Calculated properties

C11H11NO5 in P-1; r²SCAN+rVV10; conduction-band effective mass at 18° from [1−10] 5.7 mₑ; [110]-direction electron mass 12 mₑ
tetragonal IrRh2Ti3 in P4/mmm; r²SCAN; V/N 15 A^3/atom
orthorhombic CoNi2Ti in Amm2; r²SCAN; smallest cobalt–cobalt separation d_min 2.41 Å; minimum cobalt–nickel bond distance d_min 2.44 Å; smallest nickel–nickel separation d_min 2.44 Å; minimum titanium–cobalt bond distance d_min 2.52 Å; minimum titanium–nickel bond distance d_min 2.52 Å
HgBeS2 in Cm; r²SCAN; elastic stiffness C46 7.8 GPa
orthorhombic HgK2Se2SnTe2 in Fmm2; r²SCAN+rVV10 shifted to the HSE06 gap; refractive index n (λ → ∞) 2.68; electronic part of the relative permittivity (εel) 7.17; index of refraction at 589 nm 3.11; birefringence Δn at long wavelengths 0.486; optical anisotropy Δn (589 nm) 0.798; lowest photon energy with direct absorption coefficient α_dir ≥ 1 μm⁻¹ 1.89 eV
GdPt2AlSi in P4/nmm; r²SCAN; number of 5d electrons per gadolinium atom in filled states 2.1; mean energy of the filled gadolinium 5d states measured from the Fermi level -2.83 eV; number of 4f electrons per gadolinium atom in filled states 7.1; mean energy of the filled gadolinium 4f states measured from the Fermi level -5.41 eV; number of 5d electrons per platinum atom in filled states 9.0; mean energy of the filled platinum 5d states measured from the Fermi level -4.20 eV
orthorhombic OZr2 in Pnnm; r²SCAN; compression modulus 165 GPa
triclinic C16H16Cl2GaNO3 in P-1; r²SCAN+rVV10 shifted to the HSE06 gap; calculated absorption threshold measured from the band-gap energy 0.09 eV; lowest photon energy with direct absorption coefficient α_dir ≥ 10 μm⁻¹ 2.71 eV; α_dir(589 nm) 0.00 per μm; theoretical maximum power conversion efficiency of a 0.5 μm thick solar cell from direct absorption 10.5 %
monoclinic CaNaO6TaTi in Pc; HSE06; calculated Eg^dir 4.11 eV; calculated band gap including spin-orbit coupling 4.04 eV; calculated SOC-corrected minimum direct gap 4.07 eV
orthorhombic CoCs3I5 in Pnma; r²SCAN+U+rVV10; V/N 46 A^3/atom; vs observed: volume = 47.30 Å³/atom (diffraction)
Ca3Ag7Ga4 in C2/m; r²SCAN; minimum silver–gallium bond distance d_min 2.61 Å; minimum calcium–silver bond distance d_min 3.10 Å
monoclinic InSbSn in Cm; r²SCAN+rVV10; ħω_p (intraband, unscreened) 6.36 eV; lowest bare plasma energy over all polarisations 4.55 eV; lowest volume plasmon energy Ep 13.44 eV; negative of the ratio of the real to the imaginary part of the permittivity at 633 nm 0.76; absorptance averaged over the solar spectrum in the opaque limit 22 %; daylight transmittance of a 10 nm film 12 %
monoclinic Ca2In4Sn3 in C2/m; r²SCAN; plasma frequency ωp 5.40 eV; √⟨v_F²⟩ 7.60 ×10⁵ m/s; resistivity–mean free path product (ρλ) 13.8 ×10⁻¹⁶ Ω m²; minimum unscreened plasma frequency 4.12 eV; largest intraband plasma frequency 6.13 eV; resistivity–mean free path product along the best axis 11.1 ×10⁻¹⁶ Ω m²
triclinic Ge3Si13 in P1; r²SCAN; conduction-band effective mass at 11° from [111] 0.26 mₑ; conduction-band effective mass at 21° from [1−10] 0.28 mₑ; conduction-band effective mass at 13° from [11−1] 0.30 mₑ
monoclinic BeCl2·4H2O in P2_1/c; r²SCAN+rVV10; effective mass of holes in the c direction 3.8 mₑ; mh* along b 15 mₑ
monoclinic EuI4Mn in P2/m; r²SCAN+U+rVV10; maximum spin moment within an atomic sphere 6.91 μB
monoclinic Ag5Ga2Mg5 in C2/m; r²SCAN; product of resistivity and electron mean free path along the least favourable axis 17.1 ×10⁻¹⁶ Ω m²
C36H30Br2MnO2P2 in P1; r²SCAN+rVV10; density of states effective mass for electrons 7.3 mₑ; effective density of states in the conduction band at 300 K 4.9e+20 cm⁻³; energy separation to the next conduction band of the same spin 0.01 eV; spin splitting between the conduction band edges 0.02 eV; m*_DOS,h 11 mₑ; valence band effective density of states Nv at 300 K 9.4e+20 cm⁻³
ScTi2P in Cmcm; r²SCAN; saturation magnetization 0.25 T; P(EF) -17 %
monoclinic CaIr2O9Sr3 in P2_1/c; r²SCAN; saturation magnetization 0.24 T; P(EF) -100 %
InCr3Se3 in P63/m; r²SCAN; density of states effective mass for electrons 1.2 mₑ; effective density of states in the conduction band at 300 K 3.3e+19 cm⁻³; energy separation to the next conduction band of the same spin 0.01 eV; hole eff. mass 6.2 mₑ; m*_DOS,h 8.7 mₑ; valence band effective density of states Nv at 300 K 6.4e+20 cm⁻³
tetragonal Au3FeTi8 in P4/mmm; r²SCAN; DOS(EF) (with SOC) 0.49 per eV per atom
tetragonal Co4RuSc5 in P4/mmm; r²SCAN; intensity reflection coefficient at 450 nm 47 %; intensity reflection coefficient at 550 nm 49 %; intensity reflection coefficient at 633 nm 48 %; intensity reflection coefficient at 650 nm 48 %
monoclinic Ba8Bi4O17 in Cm; r²SCAN; energy above hull (E_hull) 10 meV per atom; cohesion energy 4.72 eV per atom; crystallographic density Dx 7.01 g cm⁻³; spin-orbit-corrected formation energy per atom -2.119 eV per atom